Simulation summary

PET-OMat-S (machine-learned potential) run on hexagonal Li3P in P63/mmc, -2% biaxial strain in the (0001) plane (remark: without LO-TO splitting) finished: top optical phonon = 503 cm-1
DFT (PBEsol) run on ordered In0.5Al0.5P in P-4m2, #115, under uniaxial strain of -2.4% in the [100] direction (remark: without LO-TO splitting) finished: top optical phonon = 423 cm-1
DFT (r2SCAN) run on ordered Hf0.5Ti0.5C in P4/nmm, #129 (remark: without LO-TO splitting) finished: top optical phonon = 696 cm-1
PET-OMAD-S (machine-learned potential) run on NaAlSi in P4/nmm (remark: without LO-TO splitting) finished: top optical phonon = 393 cm-1
DFT (PBEsol) run on diamond (carbon), at p = 12 GPa (remark: without LO-TO splitting) finished: top optical phonon = 1339 cm-1; vs experiment: C (diamond, Fd-3m) at ambient pressure: highest zone-centre phonon 1332 cm⁻¹ (single crystal, T2g, Raman)
MEAM (force field) run on alpha-titanium, -1.6% (0001) biaxial strain (remark: without LO-TO splitting) finished: top optical phonon = 259 cm-1
DFT (PBEsol) run on BV2 in P-3m1 (remark: without LO-TO splitting) finished: top optical phonon = 669 cm-1
PET-MAD-S 1.6 (machine-learned potential) run on ordered YSc0.5In0.5N2 in R-3m, #166 (remark: without LO-TO splitting) finished: top optical phonon = 602 cm-1
PET-OMAD-S (machine-learned potential) run on zinc-blende ZnS in F-43m (remark: without LO-TO splitting) finished: top optical phonon = 278 cm-1; vs experiment: highest zone-centre phonon 278 cm⁻¹ (at 16 K, by Raman scattering)
PET-OMAD-S (machine-learned potential) run on Pd2 Sn1 Y1 in Fm-3m, #225 (remark: without LO-TO splitting) finished: top optical phonon = 174 cm-1
DFT (PBEsol) run on ilmenite-type magnesium metagermanate in R-3, #148, at p = 8 GPa (remark: without LO-TO splitting) finished: top optical phonon = 725 cm-1; vs experiment: MgGeO3 (R-3) at ambient pressure: highest zone-centre phonon 719 cm⁻¹ (powder, 293 K, Raman spectroscopy)
DFT (PBEsol) run on antifluorite lithium selenide, under uniaxial strain of +2% in the [111] direction (remark: without LO-TO splitting) finished: top optical phonon = 350 cm-1